Computed values

When D022 Pt3V is calculated with r²SCAN, the net moment is 0.26 μB per atom. As measured, Pt3V (I4/mmm) has a saturation moment per atom of 0.025 μB (4.2 K, high-field magnetization to 150 kOe).
We ran r²SCAN on β-ZnNi [Pm-3m] (lattice parameters set to NiAl values) and found that its net moment is 0.09 μB per atom.
We ran GGA-PBEsol on titanium indium nitride (TiIn3N4) [Pm-3m] and found that its net moment is 0.11 μB per atom.
When TiAgPt2 intermetallic [P-6m2] (lattice parameters set to TiAgAl2 values) is calculated with GGA-PBEsol, the net moment is 0.12 μB per atom.
When NiRu [R-3m] (on the lattice of NiCu) is calculated with GGA-PBEsol, the net moment is 0.00 μB per atom.
We ran HSE on V2TiCN2 [P-6m2] and found that its net moment is 0.35 μB per atom.
We ran r2SCAN+rVV10 on Heusler HfNi2Al [Fm-3m] (on the lattice of HfNi2Ga) and found that its net moment is 0.00 μB per atom.
We ran GGA-PBEsol on antiperovskite CdNi3C [Pm-3m] (lattice parameters set to Ni3CdN values) and found that its net moment is 0.00 μB per atom.